NbAsO₄ in P2₁/c by r2SCAN+D3 -> calculated E_g 2.61 eV
Tl8RuP7O16F16 in Amm2 by hybrid DFT (HSE06) -> calculated E_g 2.87 eV
Cs₈Rb₂AgCu₄Nb₄AsTe₂₀ in C2 by hybrid DFT (HSE06) -> calculated E_g 0.76 eV
Li₃Zr₆N₂ in P-3m1, spin-unpolarized by DFT (r2SCAN) -> calculated E_g 0.00 eV
YNb₃O₆ in P-62m by DFT (r2SCAN) -> calculated E_g 1.43 eV
NaAlHfO₄ in Pnma by hybrid DFT (HSE06) -> calculated E_g 6.07 eV
aluminum chromate in P2₁/c by hybrid DFT (HSE06) -> calculated E_g 3.65 eV
K5Hf12N18 in P2/m by DFT (r2SCAN) -> calculated E_g 0.00 eV
Zr₅HgCdPbB₈ in P3m1 by DFT (r2SCAN) -> calculated E_g 0.00 eV
Ca4Ga4Al2O12(O2) in Cm by hybrid DFT (HSE06) -> calculated E_g 4.46 eV
α-germanium selenide by DFT (r2SCAN) -> calculated E_g 1.12 eV [measured: band gap 1.13 eV (single crystal, room-temperature absorption)]
Ag₅CuV₂O₈ in P1 by hybrid DFT (HSE06) -> calculated E_g 1.86 eV
monoclinic bismuth scandate by hybrid DFT (HSE06) -> calculated E_g 3.89 eV
Bi₁₄O₁₆(SO₂)(SO₄)₄ in C2 by hybrid DFT (HSE06) -> calculated E_g 1.93 eV
CsBa₂La₄Al₃Ti₂Ta₂O₂₂ in Cmcm by hybrid DFT (HSE06) -> calculated E_g 3.41 eV
Zn₅OS₄ in I-4 by hybrid DFT (HSE06) -> calculated E_g 2.47 eV
Sr₅Bi₂SnO₁₂ in P2₁/c by DFT (r2SCAN) -> calculated E_g 1.55 eV
Ba₃Sn₂(BO₃)₃Br in C222₁ by hybrid DFT (HSE06) -> calculated E_g 3.58 eV
K2PdTe2 in Immm by DD-RSH-CAM with spin-orbit coupling -> calculated E_g 1.10 eV
Ni₄CuGa₃ in Im-3m by DFT (r2SCAN) -> calculated E_g 0.00 eV
MgGe₂Si₆Se₂ in P-3m1 by hybrid DFT (HSE06) -> calculated E_g 1.22 eV
La₂CoAlO₆ in R-3 by TASK -> calculated E_g 1.72 eV
Ta₂NbC₃ in Cmcm by DFT (r2SCAN) -> calculated E_g 0.00 eV
TlSr₂MoReTcO₁₂ in C2/c by hybrid DFT (HSE06) -> calculated E_g 1.73 eV